Calculated properties

According to r2SCAN meta-GGA, hexagonal YRh3B2 (#191) (no spin) has a volume per atom of 13.1 A^3/atom. According to r2SCAN meta-GGA, monoclinic MgGe2F6 (#14) has a crystallographic density D_x of 2.84 g/cm³, an energy relative to the most stable decomposition products of 45 meV atom⁻¹ and an atomization energy per atom of 4.38 eV atom⁻¹. According to r2SCAN meta-GGA, orthorhombic ScOsZn (#63) has a crystallographic density D_x of 10.25 g/cm³, an energy relative to the most stable decomposition products of 12 meV atom⁻¹, an atomization energy per atom of 4.94 eV atom⁻¹ and a N(E_F) of 0.54 per eV per atom. At the r2SCAN meta-GGA level, KYSe2 (P63/mmc) shows a formation energy of -2.05 eV atom⁻¹. At the r2SCAN meta-GGA level, tetragonal RbNa2FeO2 (#139) shows a formation energy of -1.26 eV atom⁻¹. At the r2SCAN meta-GGA level, orthorhombic NaMg2OsH5 (#36) shows a crystallographic density D_x of 3.67 g/cm³ and an atomization energy per atom of 2.97 eV atom⁻¹. According to GGA-PBE, orthorhombic NbCoB2 (#62) has a volume per atom of 9.6 A^3/atom. Experimentally, it has a volume of 9.72 Å³/atom (diffraction). At the r2SCAN+U level, rhombohedral CoGe(BO3)2 (#148) shows a volume per atom of 8.8 A^3/atom. At the GGA-PBE level, rhombohedral Ag2Sn2Se3 (#166) shows a volume per atom of 25.4 A^3/atom. At the r2SCAN meta-GGA level, cubic ScNiPt6 (#225) shows a crystallographic density D_x of 17.55 g/cm³, an atomization energy per atom of 5.89 eV atom⁻¹ and a N(E_F) of 1.20 per eV per atom. At the r2SCAN meta-GGA level, triclinic sodium manganese trifluoride (#1) shows a volume per atom of 13.1 A^3/atom. Experimentally, NaMnF3 (Pnma) has a volume of 12.76 Å³/atom (diffraction). At the HSE06 hybrid DFT level, TlPbLaSe6 (I4cm) shows a calculated lowest direct bandgap of 1.63 eV. According to r2SCAN meta-GGA, Hg3AsS4Br (P63mc) has an optical dielectric constant calculated with r2SCAN of 6.57. At the r2SCAN meta-GGA level, tetragonal TiNb2O3 (#123) shows a volume per atom of 12.1 A^3/atom. According to r2SCAN+rVV10, monoclinic diamminenickel(II) iodide (#8) has a total magnetic moment per atom of 0.00 μB/atom. According to r2SCAN meta-GGA, tetragonal KCuGaF6 (#113) has a total magnetic moment per atom of 0.00 μB/atom. According to r2SCAN meta-GGA, trigonal Li5CuS3 (#156) has a formation energy of -1.29 eV atom⁻¹. At the HSE06 hybrid DFT level, LiBiO2 (C2/c) shows a calculated band-gap energy of 3.34 eV. According to HSEsol, rhombohedral Ag2SnTe2 (#166) has a calculated lowest direct bandgap of 1.25 eV, a crystallographic density D_x of 7.19 g/cm³ and an energy relative to the most stable decomposition products of 33 meV atom⁻¹. According to HSEsol, orthorhombic BaHgO2 (#58) has a formation energy of -1.62 eV atom⁻¹. At the r2SCAN meta-GGA level, monoclinic Hf3Ni2IrH3 (#15) shows a volume per atom of 11.7 A^3/atom. According to r2SCAN+rVV10, IrTeBr (C2/m) has a crystallographic density D_x of 8.73 g/cm³, an energy relative to the most stable decomposition products of 41 meV atom⁻¹ and an atomization energy per atom of 4.16 eV atom⁻¹. At the r2SCAN meta-GGA level, monoclinic Na3FeO2 (#12) shows a total magnetic moment per atom of 0.00 μB/atom. According to r2SCAN meta-GGA, cubic ZrRhAs (#216) has a formation energy of -1.16 eV atom⁻¹.